Simulation summary

rhombohedral ScInN₂ (space group R3̄m), 6 GPa by PBEsol => average volume per atom 11.5 Å³/atom
SnSTe, freestanding sheet by PBEsol => mean distance to the closest neighbouring atom 2.710 angstrom, thickness d from the bottommost to the topmost atom 3.752 angstrom, a-axis lattice constant 3.795 angstrom, unit cell dimension b 6.704 angstrom, first-shell ⟨d⟩ at the Sn site 2.616 angstrom
trigonal NiCuSbAs (space group P3m1) by PET-OMat-S (machine-learned potential) (remark: without LO-TO splitting) => highest optical phonon frequency at Γ 244 cm-1
alpha-trisilicon tetranitride (space group P31c), +1.5% isotropic strain within the (0001) plane by PBE => strain perpendicular to the (0001) plane -0.770 %
Na2PbGeS4 (space group C2/m) by PET-OMat-S (machine-learned potential) (remark: without LO-TO splitting) => highest optical phonon frequency at Γ 265 cm-1
tetragonal Tl₅Te₃ (space group I4/mcm), -1% isotropic strain within the (100) plane by PBEsol => average volume per atom 30.3 Å³/atom [expt.: unstrained Tl5Te3 (I4/mcm): volume 31.44 Å³/atom (diffraction)]
monoclinic Cr₂Si₂O₇ (space group C2/m) by PBE+U => formation enthalpy -2.78 eV per atom
PbSi3Ge4 (space group P3m1) by PBE => formation enthalpy 0.16 eV per atom